First-principles data

| Compound | Space group | Case | Method | Result | experiment |
|---|---|---|---|---|---|
| CdI2-type germanium disulphide | - | temperature: 300, mass of: Ge, mass: 118.7 | Boltzmann equation in r²SCAN+rVV10, with Ge's mass set to 118.7 | share of the lattice thermal conductivity that is tunnelling between modes at 300 K by the Boltzmann equation in r2SCAN, with one element's mass changed 1.00 %; share of the heat-carrying phonons' scattering that is by four-phonon collisions at 300 K by the Boltzmann equation in r2SCAN, with one element's mass changed 4.0 %; free path beyond which half of the heat is carried at 300 K by the Boltzmann equation in r2SCAN, with one element's mass changed 43.9 nm; lattice thermal conductivity along a at 300 K by the Boltzmann equation in r2SCAN, with one element's mass changed 10.60 W/(m K); lattice thermal conductivity along b at 300 K by the Boltzmann equation in r2SCAN, with one element's mass changed 10.60 W/(m K); lattice thermal conductivity along c at 300 K by the Boltzmann equation in r2SCAN, with one element's mass changed 1.89 W/(m K) | - |
| CuGaI4 | P-42c | - | r²SCAN+rVV10 | volume 35.1 Å³ per atom | CuGaI4 (I-4): volume 35.91 Å³/atom (diffraction) |